DFT results

Compound & Symmetry & System & Method & Remark & Result & measured \\
\hline
(211)-oriented IrZn$_{3}$ surface & #221 & - & r²SCAN & - & work function 4.5 eV & - \\
CaV4O6 & Cmcm & - & r²SCAN & - & largest atomic moment 1.71 μB; magnetisation 0.00 T; lead of parallel spins over the best other order -180 meV per magnetic atom & - \\
(001)-oriented ZrTa$_{2}$N surface & #129 & - & r²SCAN & - & adsorption energy of H by r2SCAN 0.188 eV & - \\
Pd$_{13}$Si$_{2}$ & #2 & - & r²SCAN & - & adsorption energy of CO by r2SCAN -2.229 eV & - \\
Nd3Fe5O12 & Ia-3d & - & r2SCAN+U & - & energy of formation -2.5 eV/atom & - \\
Al2BiAs & I-42d & - & RPBE & relaxed again to a volume 10% larger than its try's & adsorption energy of H by RPBE 0.55 eV & - \\
SrCaMgSi$_{2}$O$_{7}$ & #4 & - & G₀W₀@r2SCAN & - & computed excess of the least direct gap over the band gap by G0W0, before the exciton 0.40 eV & - \\
Cr$_{2}$NbO$_{6}$ & #136 & - & r²SCAN & - & energy of formation -2.5 eV/atom & - \\
MnPd$_{5}$ & #189 & - & r²SCAN & - & volume 15 Å³/atom & - \\
hexagonal GaTe & - & no spin & r2SCAN+rVV10 & - & volume 31 Å³/atom & GaTe (C2/m): volume = 29.94 Å³/atom (diffraction) \\
(10$\bar{1}$)-oriented Mg$_{5}$HgO$_{6}$ surface & #12 & atoms: as cut & G₀W₀@r2SCAN, with the vacuum from r2SCAN & - & ionisation energy by G0W0 5.70 eV; electron affinity by G0W0 1.77 eV & - \\
MgZn2S3 & Cmc21 & - & HSE06+D3 & - & energy of formation -1.2 eV/atom & - \\